La12Ni6Zn [Im-3, #204]
functional: r2SCAN
shear modulus: 13 GPa
Young's modulus: 35 GPa

Li2BeI4 [I-42m, #121]
functional: r²SCAN+rVV10
shear modulus: 6 GPa
Young's modulus: 15 GPa

AlSiCN [Pca2_1, #29]
functional: r2SCAN
shear modulus: 160 GPa
Young's modulus: 385 GPa

InAlN2 [Pna21]
functional: r²SCAN+rVV10
shear modulus: 89 GPa
Young's modulus: 228 GPa

MgZnSeS [P3m1, #156]
functional: r2SCAN
shear modulus: 23 GPa
Young's modulus: 62 GPa

ZnPdF6 [R-3, #148]
functional: r²SCAN+rVV10
shear modulus: 32 GPa
Young's modulus: 79 GPa

Tl2TiO3 [Pnma, #62]
functional: r²SCAN+rVV10
shear modulus: 16 GPa
Young's modulus: 42 GPa

MnVO4 [C2/c, #15]
functional: r²SCAN+U
shear modulus: 50 GPa
Young's modulus: 122 GPa

Sc2SnTe4 [C2/m, #12]
functional: r2SCAN
shear modulus: 21 GPa
Young's modulus: 52 GPa

Hg3BeSe4 [I-42m, #121]
functional: r2SCAN
shear modulus: 20 GPa
Young's modulus: 53 GPa

Cu4AuAl [C2/m, #12]
functional: r2SCAN
shear modulus: 45 GPa
Young's modulus: 123 GPa

CuPtSbS3 [P2_12_12_1, #19]
functional: r²SCAN+rVV10
shear modulus: 29 GPa
Young's modulus: 77 GPa

Sc4Te5S [C2/m]
functional: r²SCAN+rVV10
shear modulus: 26 GPa
Young's modulus: 65 GPa

LiMn2Ni9 [P4/mmm, #123]
functional: r2SCAN
shear modulus: 85 GPa
Young's modulus: 219 GPa

anilite (Cu7S4)
functional: r2SCAN
shear modulus: 18 GPa
Young's modulus: 52 GPa

Hg2Zn2TeS3 [C2, #5]
functional: r²SCAN+rVV10
shear modulus: 21 GPa
Young's modulus: 57 GPa

CsAlS2 [C2/c]
functional: r²SCAN+rVV10
shear modulus: 17 GPa
Young's modulus: 44 GPa

InZrS2 [P-3m1, #164]
functional: r2SCAN
shear modulus: 12 GPa
Young's modulus: 33 GPa

RhAuSn2 [P-3m1, #164]
functional: r2SCAN
shear modulus: 39 GPa
Young's modulus: 105 GPa

La5Ni6In11 [Cmmm]
functional: r2SCAN
shear modulus: 41 GPa
Young's modulus: 105 GPa

Ta5Mo4Fe [R-3m, #166]
functional: r2SCAN
shear modulus: 96 GPa
Young's modulus: 254 GPa

SrAgGe2 [Pnma, #62]
functional: r2SCAN
shear modulus: 31 GPa
Young's modulus: 80 GPa

La2Ru2Si2C [C2/m, #12]
functional: PBEsol
shear modulus: 52 GPa
Young's modulus: 133 GPa

Ag6ScF12 [R-3]
functional: r2SCAN
shear modulus: 15 GPa
Young's modulus: 41 GPa

Fe5Nb(PO4)6 [R3, #146]
functional: r²SCAN+U
shear modulus: 49 GPa
Young's modulus: 132 GPa

TmCu4Ag [F-43m, #216]
functional: r2SCAN
shear modulus: 47 GPa
Young's modulus: 125 GPa

orthorhombic RuB2
functional: r2SCAN
shear modulus: 181 GPa
Young's modulus: 451 GPa
measured: Young's modulus = 366 GPa (polycrystal, nanoindentation)

Pr2SiO4(CN2) [P-1, #2]
functional: r2SCAN
shear modulus: 47 GPa
Young's modulus: 123 GPa

Mg3Ga2P4 [C2/c, #15]
functional: r²SCAN+rVV10
shear modulus: 29 GPa
Young's modulus: 73 GPa

YCuOSe [P4/nmm, #129]
functional: r2SCAN
shear modulus: 39 GPa
Young's modulus: 103 GPa

HoCu2In [Fm-3m]
functional: r2SCAN
shear modulus: 46 GPa
Young's modulus: 119 GPa

ScZr2Bi [P42/mmc]
functional: r2SCAN
shear modulus: 25 GPa
Young's modulus: 69 GPa